Simulation summary

compound; symmetry; system; functional; remark; result; experiment
A15 Ta3Pt; -; -; MACE-MPA-0 (machine-learned potential); -; volume 17.1 Å3/atom; -
K2NbBiO6; Fm-3m; -; GW (G0W0 from r²SCAN); -; calculated minimum direct band gap 1.982 eV; -
TiSTe; R-3m; -; rVV10; -; "density of states within about 0.2 eV of the Fermi energy 0.499 states/eV per atom; Voigt–Reuss–Hill shear modulus 17.80 GPa; VRH-averaged elastic modulus E 45.43 GPa; C11 90.83 GPa; C12 26.77 GPa; C13 13.30 GPa"; -
Mg2Ga2Se3Te2; P-3m1; in the unit cell of Mg2Al2Se3Te2; B1WC; -; calculated minimum direct band gap 2.196 eV; -
NiSi2; Fm-3m; -; rSCAN; -; volume 13.0 Å3/atom; volume = 13.17 Å³/atom (diffraction)
Si5GeSn4; R3m; at 4 gigapascals; r²SCAN; -; volume strain εV -5.248 %; -
BaCdS2; R-3m; -; evGW0@r²SCAN; -; calculated band gap 4.16 eV; -
CsK2Br3; P-3m1; -; r²SCAN; -; ΔEf -2.08 eV/atom; -
Ge2PtSe3S3; Cm; -; LDA; doubtful: it includes the strain energy of another functional's geometry; mixing energy relative to Ge2PtS6 and Ge2PtSe6 in the C2/m structure 13.45 meV atom⁻¹; -
SrAuP; P6_3/mmc; -; PET-OMat-S (machine-learned potential); -; lowest zone-center optical phonon frequency (negative if imaginary) 53.47 1/cm; -
SbS2; C2/m; biaxially strained by +0.5% in the (001) plane; optB86b-vdW; -; volume 23.2 Å3/atom; -
NiSnSb; Pmn2_1; -; LDA; -; density of states within about 0.2 eV of the Fermi energy 0.341 states/eV per atom; -